Computed values

Q: What does r²SCAN+rVV10 shifted to the HSE06 gap give for SrLaBr5 (space group P21/m, monoclinic)?
A: The n (λ = 589 nm, E at 37° to a) is 1.91, the refractive index n_b at 589 nm is 1.91 and the n at 589 nm along the indicatrix axis 35° from the crystallographic c axis is 1.93.

Q: What does r²SCAN shifted to the HSE06 gap give for MgGe2O5 (space group C2/c, monoclinic)?
A: The refractive index at 589 nm for light polarized almost perpendicular to the bc plane is 1.81, the refractive index n_b at 589 nm is 1.84 and the n at 589 nm along the indicatrix axis 7° from the crystallographic c axis is 1.84.

Task: estimate the r²SCAN+rVV10 shifted to the HSE06 gap result for TlSrTeBr (space group R3m).
Answer: index of refraction at 589 nm for light polarized perpendicular to the c-axis 2.53 and index of refraction along c at a wavelength of 589 nm 2.49

Q: What does r²SCAN shifted to the HSE06 gap give for CuCoS2 (space group R-3m, rhombohedral)?
A: The index of refraction at 589 nm for light polarized perpendicular to the c-axis is 3.66 and the index of refraction along c at a wavelength of 589 nm is 3.67.

Q: What does r²SCAN shifted to the HSE06 gap give for Mg2WO5 (space group Cmcm, orthorhombic)?
A: The real part of the refractive index for E ∥ a at 589 nm is 1.97, the refractive index n_b at 589 nm is 2.05 and the index of refraction along c at a wavelength of 589 nm is 2.10.

Task: estimate the r²SCAN+rVV10 shifted to the HSE06 gap result for C11H8O3 (space group C2/c, monoclinic).
Answer: refractive index n_b at 589 nm 1.70, n (λ = 589 nm, E at 30° to a) 1.76 and n at 589 nm along the indicatrix axis 32° from the crystallographic c axis 1.87

Q: What does r²SCAN shifted to the HSE06 gap give for SrP2 (space group P21/c, monoclinic)?
A: The refractive index n at 589 nm for polarisation normal to (100) is 3.19, the refractive index n_b at 589 nm is 3.46 and the index of refraction along c at a wavelength of 589 nm is 4.11.

Task: estimate the r²SCAN shifted to the HSE06 gap result for NaScSi2O6 pyroxene.
Answer: index of refraction along c at a wavelength of 589 nm 1.67, refractive index n_b at 589 nm 1.69 and refractive index n at 589 nm for polarisation normal to (100) 1.69
Measurements on NaScSi2O6 (C2/c) find a refractive index of 1.683 (at 589 nm, least principal value, optical measurement) and a refractive index of 1.715 (at 589 nm, middle principal value, optical measurement).